[r2SCAN+rVV10] KSc2Se6 in Immm: volume = 25.0 Å^3/atom
[DFT (PBE)] BaCdS2 in Pnma: heat of formation = -1.38 eV/atom
[r2SCAN+U] CaMn4O5 in I4/m: magnetic moment = 0.00 μ_B/atom
[r2SCAN+U] Fe3F8 in C2/m: volume = 13.1 Å^3/atom
[HSE06 hybrid DFT] ordered W0.5Mo0.5O3 in P2/c: magnetic moment = 0.00 μ_B/atom
[r2SCAN meta-GGA] Na2MnAs in P4/nmm: magnetic moment = 0.00 μ_B/atom
[r2SCAN meta-GGA] Cs2LiLuBi2 in P-4m2: volume = 39.8 Å^3/atom
[r2SCAN meta-GGA] SrAg2Sn2 in P4/nmm: heat of formation = -0.36 eV/atom
[r2SCAN meta-GGA] GaMo4S8 in F-43m (remark: the magnetic order is undecided): maximum on-site magnetic moment = 0.18 Bohr magnetons, magnetic polarization J = 0.05 T, energy of the lowest non-ferromagnetic order relative to the ferromagnetic state = 1 meV per magnetic atom
[HSE06 hybrid DFT] lead fluoride in P4/nmm: computed band gap Eg = 5.22 eV [measured: PbF2 (CaF2 type, Fm-3m): band gap = 5.0 eV (approximate)]
[r2SCAN meta-GGA] GdNiAl2 in Cmcm: bulk modulus B0 = 92 GPa
[r2SCAN+rVV10] KOH in Cmc21: heat of formation = -1.48 eV/atom [measured: KOH (P21/m): formation enthalpy = -424.8 kJ/mol (298 K)]
[r2SCAN+D4] Lu(OH)2Cl in Pnma: volume = 11.3 Å^3/atom [measured: volume = 11.40 Å³/atom (140 K, diffraction)]
[r2SCAN+U] Cr2UO6 in P-31m: maximum on-site magnetic moment = 2.36 Bohr magnetons, magnetic polarization J = 0.00 T, energy of the lowest non-ferromagnetic order relative to the ferromagnetic state = -39 meV per magnetic atom
[r2SCAN meta-GGA] Gd2Pt12B5 in Cm (remark: the magnetic order is undecided): maximum on-site magnetic moment = 6.99 Bohr magnetons, magnetic polarization J = 0.00 T, magnitude of the spin polarization at the Fermi level = 0.0 %, energy of the lowest non-ferromagnetic order relative to the ferromagnetic state = -3 meV per magnetic atom
[r2SCAN meta-GGA] Na2CaPbO4 in P2/c: ρ_calc = 5.67 g/cm^3, atomization energy per atom = 4.21 eV/atom